{"formula": "nickel(II) pyrovanadate (Ni2V2O7)", "sg": "P-31m", "xc": "r2SCAN+rVV10", "net magnetic moment μ [μB/atom]": 0.00}
{"formula": "Th2Ni17-type Co17Lu2", "experimental value": "saturation moment per atom = 1.453 μB (saturation magnetisation)", "xc": "r2SCAN", "net magnetic moment μ [μB/atom]": 1.50}
{"formula": "tripotassium tetrathiovanadate (K3VS4)", "sg": "Cmc21", "xc": "PBE", "net magnetic moment μ [μB/atom]": 0.00}
{"formula": "AcAuSn", "sg": "F-43m", "xc": "r2SCAN", "net magnetic moment μ [μB/atom]": 0.00}